Calculated properties

GaLa2Pd(110) surface in P4/mmm, 7.7 Å thick
functional: DFT-r2SCAN
surface energy: 0.89 J/m2

AsRhTi(10-10) surface in P-62m, 5.6 Å thick
functional: DFT-r2SCAN
mean distance to the nearest neighbour: 2.525 Å
distance between the film's outermost nuclei: 3.955 Å
shortest distance between two atoms: 2.442 Å

BeGeLiNaSe4 in I-4
functional: DFT-HSE06
hole mass (harmonic mean over directions): 0.613 m_e

AlV3 in Cmmm
functional: rMS-RPBEl
density of states within about 0.2 eV of the Fermi level: 1.221 states/eV per atom
mean Fermi velocity: 2.706 10⁵ m/s

AgAuO4Pd2 in P2/m, sulfur atom occupying an oxygen lattice site (S_{O}) (3-fold site), 1 out of 12
functional: DFT-HSE06
substitution energy: 0.54 eV

CeP2Ru2 in I4/mmm
functional: DFT-r2SCAN
density of states within about 0.4 eV of the Fermi level: 1.055 states/eV per atom

Al4EuRhSi2 in P4/mmm, iridium atom occupying a rhodium lattice site (Ir_{Rh}), 1 out of 4
functional: DFT-r2SCAN
substitution energy: -0.22 eV

Pt2Au, (0001) film, about 14 Å thick ({111} on the underlying cubic axes), with Pd for the outermost Pt
functional: DFT-HSE06
work function: 5.26 eV

CsH3Na2(010) surface in Immm, 9.5 Å thick
functional: DFT (LDA)
electron affinity: 1.60 eV

RhSb(001) surface in Pnma, 6.3 Å thick
functional: DFT-r2SCAN
density of states within about 0.2 eV of the Fermi level: 0.382 states/eV per atom

KSr2RuO5 in Immm, (100) surface, 7.7 Å film
functional: DFT-r2SCAN
remark: not the ground state
largest spin moment on one atom: 1.674 μB

orthorhombic perovskite F3FeNa
functional: DFT-HSE06
largest spin moment on one atom: 3.595 μB
measured: ordered moment = 4.25 μB (for Fe, at 2 K, by neutron diffraction, on a powder)

Cd2Cs3Pb2Rb in Pm, thallium atom occupying a lead lattice site (Tl_{Pb}) (site 2 of 2), 1 out of 8
functional: DFT-HSE06
substitution energy: 0.74 eV

AlCa6Ga2Ir6 in Immm
functional: DFT-r2SCAN
mean distance from Al to its 4 nearest neighbours: 2.518 Å

Pb3CdSe3Te in R3m, neutral Te-on-Se antisite (site 1 of 3), 32-atom cell
functional: DFT-HSE06
computed widest gap near the Fermi level: 1.020 eV
computed gap between filled and empty levels: 1.020 eV

InNbO4(110) surface in C2/m, 11.1 Å thick
functional: DFT-PBEsol
surface energy: 0.68 J/m2